When GaSe (P-6m2) is measured, the bulk modulus is 35.5 GPa (synchrotron X-ray diffraction in a diamond anvil cell). When GaSe (hexagonal, P63/mmc) is measured, the density is 5.03 g/cm³. We ran r2SCAN+rVV10 on gamma-gallium monoselenide and found that its modulus of rigidity (G) is 20.3 GPa, its E-modulus is 50.3 GPa, its Poisson's ratio is 0.24, its theoretical density is 5.03 g/cm³, its bulk modulus of elasticity is 26.3 GPa and its universal elastic anisotropy index is 3.2.
We ran r²SCAN on hexagonal La-Cu-Pb compound La5CuPb3 [#193] and found that its modulus of rigidity (G) is 23.8 GPa, its E-modulus is 61.5 GPa, its Poisson's ratio is 0.29, its theoretical density is 7.89 g/cm³, its bulk modulus of elasticity is 46.5 GPa and its universal elastic anisotropy index is 0.32.
We ran r²SCAN on monoclinic Zn2P2S7 [#5] and found that its modulus of rigidity (G) is 19.7 GPa, its E-modulus is 48.6 GPa, its Poisson's ratio is 0.24, its theoretical density is 2.90 g/cm³, its bulk modulus of elasticity is 28.9 GPa and its universal elastic anisotropy index is 2.2.
We ran r²SCAN on trigonal GaIr2O6 (gallium iridium oxide) [#150] and found that its modulus of rigidity (G) is 114 GPa, its E-modulus is 297 GPa, its Poisson's ratio is 0.31, its theoretical density is 9.95 g/cm³, its bulk modulus of elasticity is 248 GPa and its universal elastic anisotropy index is 0.79.